First-principles data

PBE gives a 2D sheet of As4Se3S3 a computed smallest direct gap of 1.885 eV.

HSE06@PBE gives cubic SnSiO4 (space group No. 216) a computed smallest direct gap of 4.939 eV.

HSEsol gives a 2D sheet of BN (uniaxial strain of +2.4% parallel to the shortest primitive vector) a computed smallest direct gap of 5.987 eV.

WC gives high-temperature clinoenstatite (MgSiO3) (space group No. 15) a computed smallest direct gap of 4.988 eV. As measured, MgSiO3 (enstatite, Pbca) has a band gap of 8.8 eV (300 K, normal-incidence specular reflectance).

r2SCAN gives W3MoO12 (space group Cm) (at 7.5 GPa) (remark: doubtful: the cells may differ in a second way, such as a distortion that only some of them made, so their differences needn't come from the stated change) a computed smallest direct gap of 1.597 eV.

HSE06@PBE predicts that Pb2SeTe (space group P-4m2) has a computed smallest direct gap of 1.111 eV. Experimentally, PbSe0.5Te0.5 (alloy, Fm-3m) has a band gap of 0.3 eV (300 K, optical gap).

B3LYP gives tetragonal TiSn3O8 (space group No. 121) a computed smallest direct gap of 3.583 eV.

r2SCAN gives orthorhombic Pb2ZrTiO6 (space group No. 38) a computed smallest direct gap of 2.638 eV.